{"compound": "orthorhombic FeBON", "space_group": "Pmc2₁, orthorhombic", "method": "r2SCAN meta-GGA", "occupied Fe 3d band center relative to the valence band maximum [eV]": -3.32, "occupied B 2p band center relative to the valence band maximum [eV]": -7.36, "occupied O 2p band center relative to the valence band maximum [eV]": -6.34}
{"compound": "rhombohedral sodium zinc arsenide NaZn₄As₃", "space_group": "R-3m, rhombohedral", "method": "HSE06 + spin-orbit coupling", "300 K thermoelectric power (TEP) without doping [μV/K]": -246}
{"compound": "orthorhombic intermetallic V₃Mn₂Al₃", "space_group": "Immm, orthorhombic", "method": "r2SCAN + spin-orbit coupling", "Mn orbital magnetic moment (spin quantization axis along b) [Bohr magnetons]": 0.010, "orbital moment of Mn for a-axis magnetisation [Bohr magnetons]": 0.012}
{"compound": "monoclinic thallium rhenium bromide TlReBr₆", "space_group": "C2/c, monoclinic", "method": "r2SCAN meta-GGA", "spin-wave stiffness coefficient [meV Å²]": 589, "exchange stiffness parameter [pJ/m]": 2.0}
{"compound": "BaAuSb2", "space_group": "Cmcm", "method": "r2SCAN+rVV10", "Au quadrupolar coupling constant CQ (absolute value) [MHz]": 85.9, "maximum gold nuclear quadrupole resonance (NQR) frequency [MHz]": 43.2}
{"compound": "TlBe2F5", "space_group": "C2/c", "system": "electrons", "method": "HSE06 + spin-orbit coupling", "S (600 K, doping 1e+21 cm⁻³) [μV/K]": -47}
{"compound": "Nb2Pd4Pt", "space_group": "C2/m", "method": "r2SCAN meta-GGA", "EFG Vzz (Pt) [×10²¹ V/m²]": -22.3, "asymmetry parameter of the electric field gradient at Pt": 0.01}
{"compound": "Rb2AgHgCl6", "space_group": "P21/c", "method": "r2SCAN+rVV10", "EFG Vzz (Ag) [×10²¹ V/m²]": -2.24, "asymmetry parameter of the electric field gradient at Ag": 0.11}
{"compound": "Ti₀.₉Sn₀.₁O₂–GaN interface", "method": "r2SCAN with hybrid band edges", "remark": "a learned potential made the glass; this method failed a lab check: barrier for electrons", "conduction band offset (Ti₀.₉Sn₀.₁O₂ minus GaN) [eV]": 0.452}
{"compound": "KCo2Se2", "space_group": "I4/mmm", "method": "HSE06 hybrid DFT", "calculated energy gap [eV]": 1.41}
{"compound": "orthorhombic titanium gold carbide Ti₆AuC₄", "space_group": "Cmcm, orthorhombic", "method": "r2SCAN meta-GGA", "EFG Vzz (Au) [×10²¹ V/m²]": 24.9, "asymmetry parameter of the electric field gradient at Au": 0.62, "Au quadrupolar coupling constant CQ (absolute value) [MHz]": 330, "maximum gold nuclear quadrupole resonance (NQR) frequency [MHz]": 175}
{"compound": "trigonal MgS₂O₆F₂", "space_group": "P-3, trigonal", "system": "temperature: 300 K", "method": "r2SCAN+rVV10", "median speed of heat-carrying phonons [km/s]": 2.4}
{"compound": "orthorhombic silver scandium selenide AgScSe₂", "space_group": "P2₁2₁2₁, orthorhombic", "method": "r2SCAN meta-GGA", "per-axis rms displacement of Ag atoms from equilibrium at 0 K [angstrom]": 0.056, "per-axis rms displacement of Sc atoms from equilibrium at 0 K [angstrom]": 0.050, "per-axis rms displacement of Se atoms from equilibrium at 0 K [angstrom]": 0.043}
{"compound": "orthorhombic intermetallic CoNi₅Pt₆", "space_group": "Cmmm, orthorhombic", "method": "r2SCAN + spin-orbit coupling", "orbital moment of Co for a-axis magnetisation [Bohr magnetons]": 0.067}
{"compound": "Co₈₅P₁₅ glass", "method": "r2SCAN meta-GGA", "remark": "a learned potential made the glass", "modulus of elasticity in tension [GPa]": 140.056}
{"compound": "BaAgS2", "space_group": "P4/mmm", "method": "r2SCAN+rVV10", "luminous transmittance T_lum for a 10 nm thin film [%]": 75}
{"compound": "tetragonal potassium strontium vanadium oxide K₂SrV₄O₁₂", "space_group": "P4/nbm, tetragonal", "system": "temperature: 300 K", "method": "r2SCAN meta-GGA", "κL ∥ a (within one 100 nm grain) [W/m-K]": 1.1, "b-axis κph within one 100 nm crystallite [W/m-K]": 1.1, "κL along c in a single 100 nm grain [W/m-K]": 1.5}
{"compound": "monoclinic GeNb₂Te₄", "space_group": "P2₁/c, monoclinic", "system": "interstitial hydrogen (Hᵢ)", "method": "HSE06 hybrid DFT", "(1+/0) defect level above the top of the valence band [eV]": 0.08, "(1+/0) defect level below the bottom of the conduction band [eV]": 0.16}
{"compound": "tetragonal KN₃(001) on a cubic PbSe(100) substrate", "method": "r2SCAN+rVV10 with HSE06 band edges", "remark": "this method missed its lab check", "conduction band offset Ec(KN₃) − Ec(PbSe) [eV]": 2.86}
{"compound": "tetragonal aluminum bismuth phosphide Al₂BiP", "space_group": "I-42d, tetragonal", "method": "r2SCAN and r2SCAN+rVV10", "remark": "signs depend on the cell's orientation", "optical-phonon contribution to the Pockels tensor element r41 [pm/V]": -0.44, "optical-phonon contribution to the Pockels tensor element r63 [pm/V]": -0.69}
{"compound": "tetragonal strontium rhodium nitride Sr₂RhN", "space_group": "P4/mmm, tetragonal", "method": "r2SCAN+rVV10", "total magnetic moment per atom [μ_B/atom]": 0.00}
{"compound": "hexagonal Ca₃RhC₃N₃", "space_group": "P6₃/m, hexagonal", "system": "temperature: 300 K", "method": "r2SCAN meta-GGA", "four-phonon scattering as a percentage of all scattering of heat-carrying phonons": 10, "coherence contribution to lattice thermal conductivity in percent": 13}
{"compound": "delafossite FeCuO₂", "space_group": "R-3m, rhombohedral", "experiment": "a = 3.035, c = 17.156 Å (single crystal)", "method": "HSE06+D3", "a [angstrom]": 3.008, "c [angstrom]": 17.134}
{"compound": "orthorhombic intermetallic Zr₂Rh₅Ir", "space_group": "Pbam, orthorhombic", "method": "r2SCAN meta-GGA", "EFG Vzz (Ir) [×10²¹ V/m²]": -8.88, "asymmetry parameter of the electric field gradient at Ir": 0.03}